monoclinic Au2Sr4Ba (P21/m, #11) was studied in r²SCAN, where its mean atoms-in-molecules (AIM) charge on Ba equals 0.77 e, its mean atoms-in-molecules (AIM) charge on Sr equals 0.95 e and its mean atoms-in-molecules (AIM) charge on Au equals -2.29 e.
Within r²SCAN, cubic VPa3Ba4O12 (Im-3m, #229) is found to have a reflectivity (450 nm) of 13 %, a reflectivity (550 nm) of 12 %, a reflectivity (633 nm) of 18 % and a reflectivity (650 nm) of 18 %.
r-BN (R3m, #160) was studied in HSE, where its calculated smallest direct gap equals 6.11 eV and its calculated energy gap including spin-orbit interaction equals 5.40 eV. As measured, it has an optical gap of 5.95 eV (3-layer polytype, 8 K, micro-photoluminescence). As measured, BN (hexagonal (layered), P63/mmc) has a smallest direct gap of 6.42 eV (film, 300 K, photocurrent excitation spectroscopy).
triclinic C26H18Cl6N2O2 (P-1, #2) was studied in r²SCAN+rVV10, where its mean atoms-in-molecules (AIM) charge on C equals 0.17 e, its mean atoms-in-molecules (AIM) charge on H equals 0.09 e, its mean atoms-in-molecules (AIM) charge on O equals -1.14 e, its mean atoms-in-molecules (AIM) charge on N equals -1.27 e and its mean atoms-in-molecules (AIM) charge on Cl equals -0.19 e.